First-principles data

| Compound | Symmetry | Functional | Remark | Result | measured |
|---|---|---|---|---|---|
| Co₂AuSi₄ | R-3m, rhombohedral | r²SCAN | - | interband ε2 at 0.5 eV 37; interband ε2 at 0.75 eV 20; interband ε2 at 1 eV 13; interband ε2 at 1.25 eV 12; interband ε2 at 1.5 eV 14; interband ε2 at 2 eV 11 | - |
| Be3N2 | P63/mmc | r²SCAN | - | mn* parallel to the (001) plane 0.45 mₑ; electron effective mass me* along the c direction 0.25 mₑ | - |
| ordered Zr₀.₂Ti₀.₈Pd | P4/mmm, tetragonal | r²SCAN | - | EFG tensor eigenvalue Vzz for Zr -8.14 ×10²¹ V/m²; asymmetry parameter η of the Zr EFG tensor 0.00; absolute value of eQV_zz/h at the zirconium nucleus 34.6 MHz; highest zero-field quadrupole resonance frequency of the Zr nuclei 10.4 MHz | - |
| Fr3RhCl6 | C2/m | r2SCAN+SOC | - | valence-band spin splitting Δv 0.00 meV; valence-band spin-splitting coefficient α 0.00 eV Å; SOC-induced conduction-band spin splitting 0.00 meV; conduction-band spin-splitting constant α 0.00 eV Å | - |
| wöhlerite (Na₂Ca₄ZrNbSi₄O₁₇F) | - | r²SCAN | - | mean F Bader volume 16.1 Å³ | - |
| GdZn₂ | Imma, orthorhombic | r²SCAN | - | Gd 5d PDOS per atom integrated over occupied states 2.8; occupied Gd 5d band center relative to the Fermi level -1.88 eV; Gd 4f PDOS per atom integrated over occupied states 7.0; occupied Gd 4f band center relative to the Fermi level -5.38 eV; Zn 3d PDOS per atom integrated over occupied states 9.9; occupied Zn 3d band center relative to the Fermi level -7.27 eV | - |
| B33 ZrPt | - | r²SCAN | metallic, and in good metals electrons carry most of the heat | bulk modulus divided by modulus of rigidity 3.02; longitudinal elastic wave velocity (vl) 4.54 km/s; shear sound velocity 2.18 km/s; mean acoustic wave velocity 2.45 km/s; Debye temperature 273 K; κph,min 0.69 W m⁻¹ K⁻¹ | - |
| ScRhPdPt | Pmmm, orthorhombic | r²SCAN | - | Sc 3d PDOS at EF (states/eV/Sc atom) 0.40; Rh 4d PDOS at EF (states/eV/Rh atom) 1.38; Pd 4d PDOS at EF (states/eV/Pd atom) 0.80; Pt 5d PDOS at EF (states/eV/Pt atom) 0.85 | - |
| LaMg₇Cu₅ | Imm2, orthorhombic | r²SCAN | - | optical reflectivity R at 450 nm 61 %; optical reflectivity R at 550 nm 69 %; optical reflectivity R at 633 nm 69 %; optical reflectivity R at 650 nm 70 % | - |
| SrMg₂Pd₂ | I4/mmm, tetragonal | r²SCAN | - | bulk modulus B0 60 GPa | - |
| BiOF | P2₁/c, monoclinic | HSE06 | - | calculated Eg (direct) 4.45 eV; calculated band gap with SOC 3.90 eV; calculated Eg^dir (with SOC) 3.96 eV | BiOF (P4/nmm): band gap 3.64 eV (optical gap); BiOF (matlockite (PbFCl) type, P4/nmm): band gap 3.6 eV |
| Ca3PdSn3Ge2 | P-62m | r²SCAN | - | interband ε2 at 3 eV 12; interband ε2 at 5 eV 7.3 | - |
| MoNi4Pt3 | Immm | r²SCAN | - | DOS(EF) (with SOC) 1.25 per eV per atom | - |
| RbAgLaCl5 | C2/c | r2SCAN+rVV10 | - | ΔHf -2.10 eV per atom | - |
| SrAg₂As₂ | I4/mmm, tetragonal | r²SCAN | - | EFG tensor eigenvalue Vzz for As 21.5 ×10²¹ V/m²; asymmetry parameter η of the As EFG tensor 0.00; absolute value of eQV_zz/h at the arsenic nucleus 162 MHz; highest zero-field quadrupole resonance frequency of the As nuclei 80.9 MHz | - |
| SrCoSn₂ | Cmcm, orthorhombic | r²SCAN | - | mean atomic volume 23.7 Å³/atom | - |
| ScZr₃Ti₂ | P-62m, hexagonal | r²SCAN | - | EFG tensor eigenvalue Vzz for Sc 2.97 ×10²¹ V/m²; asymmetry parameter η of the Sc EFG tensor 0.00; absolute value of eQV_zz/h at the scandium nucleus 15.8 MHz; highest zero-field quadrupole resonance frequency of the Sc nuclei 3.38 MHz; EFG tensor eigenvalue Vzz for Zr 3.78 ×10²¹ V/m²; asymmetry parameter η of the Zr EFG tensor 0.47 | - |
| ordered Hf₀.₅Zr₁.₅Ni | Fmm2, orthorhombic | r²SCAN | - | Drude plasma energy ħΩ_p 2.73 eV; rms Fermi velocity ⟨v_F²⟩^(1/2) 2.42 ×10⁵ m/s; ρλ 17.3 ×10⁻¹⁶ Ω m²; lowest plasma frequency ωp 2.53 eV; largest principal value of ωp 3.05 eV; electrical resistivity times electron mean free path (ρ·λ) for transport along the best axis 13.9 ×10⁻¹⁶ Ω m² | - |
| C₃H₁₄N₂O₁₁S₂U | P-1, triclinic | r2SCAN+rVV10 shifted to the HSE06 gap | - | refractive index n (λ → ∞) 1.65; electronic part of the relative permittivity (εel) 2.74; index of refraction n for 589 nm light 1.67; optical birefringence (λ → ∞) 0.065; optical anisotropy Δn (589 nm) 0.063; Abbe's number 46 | - |
| Bi2MnS4 | Fd-3m | r2SCAN+rVV10 | - | mean net atomic charge of Bi from Bader analysis 1.39 e; mean net atomic charge of Mn from Bader analysis 1.26 e; mean net atomic charge of S from Bader analysis -1.01 e | - |
| distorted inverse spinel LiCuVO₄ | - | HSE06 | - | size of the largest magnetic moment inside any copper atomic sphere 0.76 Bohr magnetons | ordered moment 0.31 μB (orthorhombically distorted inverse spinel, single crystal, for Cu, elastic neutron diffraction) |
| Ti₃Mo₂ | I4/mmm, tetragonal | r²SCAN | - | bulk modulus 148 GPa | - |
| Sr₂V₃O₉ | P2₁/c, monoclinic | r2SCAN+U | - | net magnetic moment μ 0.00 Bohr magnetons per atom | - |
| TiAu4Al | Cmmm | r²SCAN | - | ΔHf -0.43 eV per atom | - |
| La₃AuS₆ | P-1, triclinic | r2SCAN+rVV10 shifted to the HSE06 gap | - | refractive index n (λ → ∞) 2.70; electronic part of the relative permittivity (εel) 7.31; index of refraction n for 589 nm light 3.28; optical birefringence (λ → ∞) 0.459; optical anisotropy Δn (589 nm) 0.993; photon energy hν at the 1 per micron onset of direct absorption 1.92 eV | - |
| Ta₂IrPd | P4/mmm, tetragonal | r²SCAN | - | DOS(EF) (with SOC) 0.70 per eV per atom | - |
| NaCuIn₂Te₄ | I-4, tetragonal | r2SCAN+rVV10 shifted to the HSE06 gap | - | refractive index at 589 nm (E ⊥ c) 3.49; c-axis refractive index at 589 nm 3.35 | - |
| Sr₃CoTi₂O₉ | P-3m1, trigonal | r2SCAN+U | - | average spin moment ms per Co site including the moments it induces 1 Bohr magnetons | - |
| Sc2Cu2Sb | P4/mbm | r²SCAN | - | Drude plasma energy ħΩ_p 3.04 eV; rms Fermi velocity ⟨v_F²⟩^(1/2) 4.61 ×10⁵ m/s; ρλ 25.8 ×10⁻¹⁶ Ω m²; lowest plasma frequency ωp 2.37 eV; largest principal value of ωp 4.07 eV; electrical resistivity times electron mean free path (ρ·λ) for transport along the best axis 13.6 ×10⁻¹⁶ Ω m² | - |
| YInGe | Cmcm, orthorhombic | r²SCAN | - | ΔHf -0.63 eV per atom | - |
| Y₂Nb₂Ge₂C | I4/mmm, tetragonal | r²SCAN | - | interband ε2 at 3 eV 14; interband ε2 at 5 eV 8.5 | - |
| Ta₄CSe₅ | C2/m, monoclinic | r²SCAN | - | bulk modulus B0 69 GPa | - |